Calculated properties

Ga2AlP3 in Imm2, (010) surface, 17.5 Å film; PET-OMat-S (machine-learned potential); surface formation energy 0.74 J/m²
zirconium(III) nitride in P6₃/mmc, V_Zr×, under +1.5% of biaxial strain in the (0001) plane, 36-atom cell; DFT (PBEsol); avg. 1NN radial relaxation around the defect (+ outward, − inward) 0.120 Å; maximum displacement of a host atom from its unrelaxed position 0.124 Å
GeSi₂C₂Sn in P3m1, (112̄0) face, 7.1 Å film; PBE+D3; surface formation energy 1.04 J/m²
copper in Fm3̄m, Cuᵢ×, 27-atom cell, from the pure elements; PET-MAD-S 1.6 (machine-learned potential); formation enthalpy 4.58 eV
As2Sb2SeTe5 in Pm, sheet, 1 layer; PET-OMat-S+D3(BJ) (machine-learned potential); cleavage energy 0.42 J/m²
wurtzite boron nitride, (101̄0) face, 6.6 Å film; non-SCC DFTB+LJ (tight binding); calculated band-gap energy 3.78 eV; vs experiment: bulk BN (phase not stated): band gap 6.4 eV (300 K, indirect)
full-Heusler Pd₂LiGe; DFT (PBEsol); density of states within about 0.4 eV of the Fermi energy 0.450 states/eV per atom
silver chromium disulfide in R3m, (112̄0) face, 3.5 Å film; DFT (PBEsol); mean distance to the closest neighbouring atom 2.297 Å; film thickness (nucleus to nucleus) 2.242 Å; shortest nearest-neighbor distance 2.234 Å
ordered NiGe₀.₅Si₀.₅ in Pmc2₁, (010) face, 11.2 Å film; DFT (PBEsol); work function Φ 4.48 eV
3R-molybdenum(IV) selenide in R3m, atomically thin sheet, 2 layers; LDA (VWN); calculated band-gap energy 1.05 eV; vs experiment: MoSe2 (3-layer polytype, R3m): optical gap 1.4 eV (nanostructure, 2 layers, 4 K, photoluminescence)
InSbTe2Se, sheet; hybrid DFT (HSE06) (remark: doubtful: the step to a band edge, which was taken from another method's bands, may not hold here); ionization potential (IP) 5.47 eV
ordered Hf₀.₇₅Zr₀.₂₅O₂ in I4̄2m, V_O× (10-fold site), 24-atom cell; DFT (PBEsol); avg. 1NN radial relaxation around the defect (+ outward, − inward) -0.060 Å; maximum displacement of a host atom from its unrelaxed position 0.211 Å
HfSeTe in P6̄m2; DFT (r2SCAN); density of states within about 0.4 eV of the Fermi energy 0.298 states/eV per atom
NiMgO₂ in R3̄m, (112̄0) face, 8.9 Å film; DFT (PBE); work function Φ 3.67 eV
ZrSeTe in P3m1, atomically thin sheet, 3 layers; DFT (PBEsol); density of states within about 0.2 eV of the Fermi energy 0.258 states/eV per atom
Al4P2AsSb in R3m, (11-20) surface, 4.1 Å film; revPBE (remark: doubtful: it includes the strain energy of another functional's geometry); surface formation energy 0.49 J/m²